When Cu₂ZnTiS₂Se₂ (space group Fmm2, #42) is calculated with HSE06, the calculated band gap is 1.34 eV.
When UHg₂ (space group P6/mmm, #191) is calculated with PBEsol, the density of states within about 0.2 eV of the Fermi level is 1.450 states/eV per atom, the mean Fermi velocity is 1.920 10⁵ m/s, the spin polarisation near the Fermi level is 64.07 % and the largest spin moment on one atom is 2.573 μB.
We ran r2SCAN+SOC on Zr₃Pd₄In₂ (space group P3̄m1, #164) and found that its calculated band gap is 0.00 eV.
We ran rMS-RPBEl on CsCl-type PdAl (-1% uniaxial strain along [111]) and found that its density of states within about 0.2 eV of the Fermi level is 0.312 states/eV per atom, its mean Fermi velocity is 10.56 10⁵ m/s, its energy relative to the unstrained cell is 1.074 meV/atom and its uniaxial stress, positive in tension is -2.495 GPa.
We ran r2SCAN+D3(BJ) on C₈H₈OS₂ (space group P1̄, #2) and found that its energy of formation is -0.16 eV per atom.
We ran HSE06+D3 on HfSnS₄ (space group C2/m, #12) (+1.5% biaxial strain in the (100) plane) and found that its longest distance from Sn to its first shell of neighbours is 2.608 Å and its strain normal to the (100) plane is -0.844 %.
When AlB2-type manganese diboride is calculated with r²SCAN (remark: not the ground state), the elastic constant C44 is 88.13 GPa, the largest spin moment on one atom is 2.895 μB, the longitudinal speed of sound in a polycrystal is 7.378 km/s, the transverse speed of sound in a polycrystal is 4.568 km/s and the elastic Debye temperature is 752.1 K. In experiments on MnB2 (P6/mmm), the ordered moment is 2.6 μB (powder, for Mn, neutron diffraction) and the Debye temperature is 630 K (calorimetric, low-temperature heat capacity).
When ZnY₂GeN₄ (space group I4̄2m, #121) is calculated with PBEsol, the energy of formation is -0.81 eV per atom.
When Cs₄Li₃AgTi₂Te₈ (space group C2, #5) (+1% biaxial strain in the (001) plane) is calculated with r²SCAN, the hole mass (harmonic mean over directions) is 0.866 m_e, the energy relative to the unstrained cell is 0.631 meV/atom and the mean in-plane stress, positive in tension is 0.279 GPa.
When HgVF₆ (space group R3̄, #148) is calculated with HSE06, the net moment is 0.12 μB per atom.
We ran r²SCAN on Na₂ZnBr₂I₂ (space group P1, #1) and found that its volume is 37.5 Å³ per atom.
We ran PBEsol on Pb₂VO₄ (space group I4/mmm, #139) (on the lattice of Ba2VO4) and found that its calculated band gap is 0.00 eV.
When K₂PdO₂ (space group Cmc2₁, #36) is calculated with LDA (remark: doubtful: it includes the strain energy of another functional's geometry), the energy of formation is -1.27 eV per atom.
When Tl₂Sc₂As₂O (space group I4/mmm, #139) (on the lattice of K2Sc2As2O) is calculated with LDA, the density of states within about 0.2 eV of the Fermi level is 0.195 states/eV per atom.
When Ca₂Pt₂Zn (space group Immm, #71) is calculated with r²SCAN, the volume is 20.9 Å³ per atom.
When BeHgSi₂As₄ (space group I4̄, #82) is calculated with MACE-MPA-0 (machine-learned potential), the lowest optical phonon at the zone centre (negative if imaginary) is 50.19 cm⁻¹.
When GeSeTe (space group Immm, #71) (at 4.5 GPa) is calculated with r2SCAN+D3(BJ), the volume is 26.8 Å³ per atom.
We ran HSE06 on Cs2SiH6 (space group Fm-3m) (+1% uniaxial strain along [001]) and found that its volume is 17.3 Å³ per atom.
When ZnZr (space group Pm3̄m, #221) is calculated with PET-OMat-S (machine-learned potential), the volume is 18.6 Å³ per atom. In experiments on it, the volume is 18.56 Å³/atom (diffraction).
We ran SevenNet-l3i5 (machine-learned potential) on MnSnSb2O8 (space group Cmmm) (remark: not the ground state) and found that its shear modulus (Hill average) is 72.81 GPa, its Young's modulus (Hill average) is 189.4 GPa, its Poisson's ratio (Hill average) is 0.301, its longitudinal speed of sound in a polycrystal is 6.488 km/s, its transverse speed of sound in a polycrystal is 3.464 km/s and its elastic Debye temperature is 497.3 K.
We ran PBEsol on ordered In₀.₈Ga₀.₂Sb (space group I4̄, #82) (+4.5% shear strain between [001] and [100]) and found that its energy relative to the unstrained cell is 5.737 meV/atom and its shear stress is 1.271 GPa.
When ScAuAl (space group P6̄2c, #190) (-1.6% biaxial strain in the (10-10) plane) is calculated with PBEsol, the density is 8.363 g/cm³, the mean distance to the nearest neighbour is 2.677 Å and the strain normal to the (10-10) plane is 1.492 %.
When Zn5Cu (space group P4/mmm) is calculated with MACE-MPA-0 (machine-learned potential), the lowest optical phonon at the zone centre (negative if imaginary) is 45.35 cm⁻¹.
We ran HSE06 on MgPbSn₂Se₄ (space group P2/m, #10) and found that its calculated band gap is 0.17 eV.
We ran HSE06 on Na₂LiRhH₆ (space group P3̄m1, #164) and found that its calculated band gap is 3.99 eV.
We ran PET-OMat-S (machine-learned potential) on B₃NP₂ (space group P3m1, #156) and found that its bulk modulus is 187 GPa.
We ran r²SCAN on Y₅CoLi₄ (space group P4/mmm, #123) and found that its density of states within about 0.2 eV of the Fermi level is 0.922 states/eV per atom, its spin polarisation near the Fermi level is -1.08 % and its largest spin moment on one atom is 1.573 μB.
When Cs2LiRhF6 (space group Fm-3m) (on the lattice of Rb2LiRhF6) is calculated with PBEsol, the onset of strong absorption (10 per μm) is 5.290 eV, the reflectance at 589 nm is 9.313 %, the refractive index at 589 nm is 1.877, the extinction coefficient at 589 nm is 0.042, the refractive index at 193 nm is 2.397 and the extinction coefficient at 193 nm is 1.459.
We ran WC on NaCuBi₂O₂Se₂ (space group P4̄m2, #115) (remark: doubtful: it includes the strain energy of another functional's geometry) and found that its energy of formation is -0.76 eV per atom.
When C₄H₅NO₃ (space group P2₁2₁2₁, #19) (at 2 GPa) is calculated with r2SCANh, the calculated smallest direct gap is 5.456 eV.
When C₆H₇NTe₃ (space group P2₁/m, #11) is calculated with SG4, the mean electron mass is 2.13 electron masses.
When SbNSe (space group P2₁/c, #14) (+1% biaxial strain in the (001) plane) is calculated with rev-vdW-DF2, the calculated band gap is 0.95 eV.